Computed values

PBEsol+D3(BJ) predicts that a 2D sheet of Sb2OTe2 (space group C2/m) (layer count 1) has a valence band maximum below the vacuum level of 4.5 eV.
DFT-PBEsol predicts that a (10-10)-oriented surface of moncheite (platinum ditelluride) (3.5 Å thick layer) has a valence band maximum below the vacuum level of 4.7 eV.
DFT (LDA) predicts that the (11-20) surface of K2Pb2PSb (space group P3m1) (4.4 Å film) has a valence band maximum below the vacuum level of 3.8 eV.
DFT-PBE predicts that a (100)-oriented surface of Ga2AlPAs2 (space group I-4m2) (5.9 Å thick layer) has a valence band maximum below the vacuum level of 5.2 eV.
rSCAN gives a (110)-oriented surface of chalcopyrite beryllium silicon nitride (8.6 Å thick layer) a valence band maximum below the vacuum level of 6.5 eV.
optB88-vdW predicts that a sheet of α-GeSe (space group Pnma) (1 layer) has a valence band maximum below the vacuum level of 5.1 eV. Measurements on GeSe (orthorhombic layered, Pnma) find an ionisation energy of 5.48 eV (XPS).
DFT-PBEsol predicts that a (11-20)-oriented film of ordered Cd0.5Zn0.5Te (≈9-Å-thick layer, film plane {110} in the underlying cubic frame, outermost Te exchanged for S) has a valence band maximum below the vacuum level of 5.4 eV.
DFT (r2SCAN) gives the (11-20) surface of Al2SbP (space group R3m) (4.1 Å film) a valence band maximum below the vacuum level of 5.8 eV.